Simulation summary

MoW2S9 in Cmmm, No. 65, at a pressure of 2 GPa by DFT-PBEsol → density of states within about 0.4 eV of the Fermi level 0.585 states/eV per atom
CuInOS in Pmm2, No. 25 by MACE-MPA-0 (machine-learned potential) → volume 17.8 Å³/atom
HgTlAsCl in P3m1, No. 156, at a pressure of 2 GPa by DFT (LDA) (remark: doubtful) → density of states within about 0.2 eV of the Fermi level 0.168 states/eV per atom, mean Fermi velocity 9.566 10⁵ m/s
TiSiO4 in F-43m, started as F-43m by SevenNet-0 (machine-learned potential) → longitudinal speed of sound in a polycrystal 9.002 km/s, transverse speed of sound in a polycrystal 3.632 km/s, elastic Debye temperature 444.6 K
mitrofanovite Pt3Te4 in R-3m by PBE+D3(BJ) → lattice constant a 4.005 Å, lattice constant c 34.84 Å, density 11.28 g/cm³, mean distance to the nearest neighbour 2.649 Å, shortest distance from Te to its first shell of neighbours 2.616 Å, longest distance from Te to its first shell of neighbours 2.693 Å [experimental value: a = 3.987, c = 35.361 Å (powder X-ray diffraction)]
SnSb2Te4, sheet, +1.5% biaxial strain in its plane by GLLB-SC → hole mass (harmonic mean over directions) 0.495 m_e
TiTaS2Te2, two-dimensional crystal by PBEsol+SOC → work function 4.73 eV
AgZn in P4/mmm, No. 123, applied [110]–[001] shear of +4.5% by DFT-PBEsol → density of states within about 0.2 eV of the Fermi level 0.241 states/eV per atom, mean Fermi velocity 14.31 10⁵ m/s, energy relative to the unstrained cell 5.708 meV/atom, shear stress 2.948 GPa
TaMo2 in P-3m1, No. 164 by DFT-PBEsol → density 12.90 g/cm³, mean distance to the nearest neighbour 2.734 Å, lattice constant a 4.469 Å, lattice constant c 2.774 Å, mean distance from the Ta site to its 8 nearest neighbours 2.755 Å
Al3B2As3N2 in R3m, No. 160, at a pressure of 4 GPa by DFT-PBE → volume 13.9 Å³/atom
Ca3MgF8 in Cmmm, No. 65, ε_biax = -3% in the (010) plane by DFT-PBE → volume 12.5 Å³/atom
ScYAl2N4 in P-42m by DFT-PBEsol → elastic constant C13 135.5 GPa, elastic constant C33 205.2 GPa, elastic constant C44 48.37 GPa, Poisson's ratio (Hill average) 0.365, longitudinal speed of sound in a polycrystal 7.525 km/s, transverse speed of sound in a polycrystal 3.470 km/s